Simulation summary

| formula | symmetry | system | method | remark | result | lab value |
|---|---|---|---|---|---|---|
| MgSnCSe | Amm2 | - | MACE-MPA-0 (machine-learned potential) | - | Voigt–Reuss–Hill shear modulus 28.57 GPa; isotropic Young's modulus in the Voigt–Reuss–Hill (VRH) scheme 75.46 GPa; largest normal-mode wavenumber at the simulation cell's Brillouin-zone center 562.6 1/cm; total energy with respect to the I212121-ordered phase 14.84 meV/atom; Poisson's ratio (Voigt–Reuss–Hill average) 0.321; polycrystalline longitudinal sound velocity 4.821 km s⁻¹ | - |
| FePd$_{4}$Ni$_{4}$ | C2/m | - | SevenNet-l3i5 (machine-learned potential) | - | bulk modulus B 190 GPa | - |
| RuPd$_{2}$NiSi$_{4}$ | Pm | +0.5% [010] uniaxial strain | PET-MAD-S 1.6 (machine-learned potential) | - | mean atomic volume 13.7 Å^3/atom | - |
| BaFeRhO$_{6}$ | P312 | - | r2SCAN-L | doubtful | net magnetic moment μ 0.11 μB per atom | - |
| stannite Cu$_{2}$ZnSiTe$_{4}$ | I$\bar{4}$2m | -3% biaxial strain parallel to (110) | r2SCAN meta-GGA | - | mean atomic volume 25.6 Å^3/atom | - |
| Ga$_{4}$Se$_{3}$S | P6$_{3}$mc | - | MACE-MPA-0+D3(BJ) (machine-learned potential) | - | minimum optical phonon frequency ω$_{min}$ at the Γ point (imaginary modes negative) 13.94 1/cm | - |
| Au$_{2}$CdZn | I4/mmm | - | vdW-DF3-opt2 | - | density of states within about 0.2 eV of the Fermi energy 0.250 states/eV per atom; Fermi-surface average of v$_{F}$ 14.38 10⁵ m/s | - |
| C$_{5}$H$_{5}$BrNO$_{4}$Re | P$\bar{1}$ | at a pressure of 1 GPa | CAM-B3LYP | - | calculated smallest direct gap 7.226 eV | - |
| Sc$_{4}$Se$_{3}$Te$_{3}$ | R$\bar{3}$m | biaxially strained by +1.5% in the (0001) plane, cell otherwise fixed | rev-vdW-DF2 | - | calculated energy gap 0.37 eV | - |
| FeRhAl2 | P4/mmm | on the lattice of FeCoAl2 | SCAN+rVV10 | - | net magnetic moment μ 0.07 μB per atom | - |
| HfZrTa$_{2}$NbC$_{5}$ | Imm2 | +1.5% biaxial strain parallel to (001) | r2SCAN meta-GGA | - | largest Ta–ligand distance in the first coordination shell 2.306 Å; out-of-plane strain normal to (001) -0.795 % | - |
| SnGe$_{3}$Pb$_{6}$ | I$\bar{4}$m2 | - | PET-MAD-S 1.6 (machine-learned potential) | - | mean atomic volume 35.2 Å^3/atom | - |
| SrCo$_{4}$P$_{3}$ | P4/mmm | using the SrRh$_{4}$P$_{3}$ cell parameters | MS-PBEl | - | density of states within about 0.2 eV of the Fermi energy 0.560 states/eV per atom | - |
| Mn$_{3}$Fe$_{3}$PdNi | C2/m | - | DFT (PBEsol) | - | mean atomic volume 11.9 Å^3/atom | - |
| NbPt$_{2}$SSe$_{5}$ | Cm | - | rev-vdW-DF2 | - | density of states within about 0.2 eV of the Fermi energy 0.477 states/eV per atom | - |
| Pb3Sn3S2Se4 | P-3m1 | - | PET-OMat-S (machine-learned potential) | - | heat of formation -0.50 eV per atom | - |
| Ba5AuZn4 | P4/mmm | - | r2SCAN+rVV10+SOC | - | density of states within about 0.2 eV of the Fermi energy 0.847 states/eV per atom | - |
| gold(III) chloride (AuCl$_{3}$) | P2$_{1}$/c | at a pressure of 8 GPa | TASK | - | calculated energy gap 1.37 eV | - |
| TaNi$_{2}$B$_{4}$ | Immm | at a pressure of 4.5 GPa | HSE06 hybrid DFT | - | density of states within about 0.2 eV of the Fermi energy 0.251 states/eV per atom | - |
| FePt$_{4}$PdP | P4/mmm | - | SevenNet-0 (machine-learned potential) | - | bulk modulus B 201 GPa | - |
| LiMgFeO$_{3}$ | Imm2 | -1.5% [001] uniaxial strain | LDA+U | - | net magnetic moment μ 0.00 μB per atom | - |
| B2 IrAl | Pm$\bar{3}$m | +3% [110] uniaxial strain | DFT-LDA | - | Fermi-surface average of v$_{F}$ 3.687 10⁵ m/s; E$_{strained}$ − E$_{unstrained}$ 11.64 meV/atom; uniaxial stress (tension positive) 9.132 GPa | - |
| manganese ditelluride (MnTe$_{2}$) | P6$_{3}$mc | - | MS-B86bl | doubtful: it includes the strain energy of another functional's geometry | heat of formation -0.32 eV per atom | MnTe2 (Pa-3): formation enthalpy -124.7 kJ/mol (powder, 298 K, EMF with liquid electrolyte) |
| FeNi$_{2}$Se$_{4}$ | C2/m | 120° spin-spiral state | DFT-LDA | - | density of states within about 0.4 eV of the Fermi energy 0.842 states/eV per atom; largest on-site spin moment 0.144 μ_B | - |
| LaVS$_{4}$ | I4$_{1}$/a | - | GW (G₀W₀@r2SCAN) | - | calculated energy gap 1.90 eV | - |
| Mg$_{2}$Cd$_{5}$Se$_{7}$ | R3m | - | DFT (PBEsol) | - | hole effective mass (harmonic mean over directions) 0.265 m₀ | - |
| V$_{2}$ZnO | Cmcm | - | r2SCAN meta-GGA | - | density of states within about 0.2 eV of the Fermi energy 0.528 states/eV per atom | - |
| platinum monoboride (PtB) | Cmcm | - | DFT (PBEsol) | - | density of states within about 0.2 eV of the Fermi energy 0.328 states/eV per atom; Fermi-surface average of v$_{F}$ 5.855 10⁵ m/s | - |
| Ti$_{2}$Cu$_{3}$Ru | Cmmm | - | r2SCAN meta-GGA | - | minimum optical phonon frequency ω$_{min}$ at the Γ point (imaginary modes negative) 138.8 1/cm | - |
| MgInB$_{4}$ | P6/mmm | - | HSE06 hybrid DFT | - | calculated energy gap 0.00 eV | - |
| thortveitite-type indium germanate | C2/m | - | DFT (PBEsol) | - | mean atomic volume 13.1 Å^3/atom | volume 12.54 Å³/atom (diffraction) |
| CaTiGe2O7 | C2 | -0.5% biaxial strain in the (001) plane | DFT (PBEsol) | - | calculated energy gap 3.18 eV | - |